Simulation summary

crystal  symmetry  functional  result  expt.
Li4P2Sr  R-3m, #166  DFT-r2SCAN  lattice parameter a 4.276 Å; unit cell dimension c 23.50 Å; theoretical density 2.374 g/cm^3; mean nearest-neighbour distance 2.597 Å  -
BiCoTi  F-43m, #216  DFT-r2SCAN  lattice parameter a 5.989 Å; theoretical density 9.765 g/cm^3; mean nearest-neighbour distance 2.593 Å  -
MoTe2  P-6m2  r²SCAN+rVV10  lattice parameter a 3.537 Å; unit cell dimension c 7.832 Å; theoretical density 6.872 g/cm^3; mean nearest-neighbour distance 2.720 Å  MoTe2 (hexagonal, P63/mmc): density = 7.7 g/cm³ (298 K)
IrNbSn  F-43m, #216  DFT-r2SCAN  lattice parameter a 6.205 Å; theoretical density 11.23 g/cm^3; mean nearest-neighbour distance 2.687 Å  a = 6.178 Å